| Compound | Symmetry | System | Theory | Result | measured |
|---|---|---|---|---|---|
| wakefieldite (O$_{4}$VY) | - | neutral oxygen vacancy | r²SCAN with the RPA's correction | energy of a vacancy of O with the RPA's correction 5.40 eV | - |
| Ca3AlN3 | P21/c | - | G0W0@r²SCAN | calculated least direct gap by G0W0 with spin-orbit coupling 4.14 eV; calculated excess of the least direct gap over the band gap by G0W0 with spin-orbit coupling 0.14 eV | - |
| inverse perovskite OPbSr$_{3}$ | - | - | RPBE | adsorption energy of N by RPBE 0.57 eV | - |
| AgAlGeSe$_{4}$ | I-4, No. 82 | - | r²SCAN+rVV10 | energy of formation -0.5 eV per atom | - |
| As2TeSe2 | C2/m | - | G0W0@r²SCAN | calculated band gap by G0W0 0.76 eV | As2TeSe2 (amorphous): optical gap 1.01 eV (optical absorption edge) |
| chalcopyrite As$_{2}$MgSi | I-42d, No. 122 | - | HSE | calculated least direct gap 1.76 eV; calculated band gap with spin-orbit coupling 1.72 eV | band gap 1.83 eV, optical gap 1.83 eV (at an unstated temperature) |
| chromium nickel phosphide CrNiP | Pnma, No. 62 | - | r²SCAN | volume 12 Å³ per atom | - |
| Zn5Te4S | Imm2 | - | r²SCAN+rVV10 | flatness of the equilibrium shape 1.01 | - |
| magnesium iron oxide MgFe$_{2}$O$_{4}$ | P4$_{1}$22, No. 91 | - | r²SCAN+U | volume 11 Å³ per atom | volume 9.98 Å³/atom (diffraction) |
| lithium lead oxide Li$_{2}$PbO$_{3}$ | C2/c, No. 15 | (001) surface | r²SCAN | surface energy 0.6 J/m² | - |
| Pt2ZnAl | P4/mmm | - | r²SCAN | volume 14 Å³ per atom | - |
| GaSnO(BO3) | Pnma | - | HSE | calculated least direct gap 4.06 eV; calculated band gap with spin-orbit coupling 3.95 eV | - |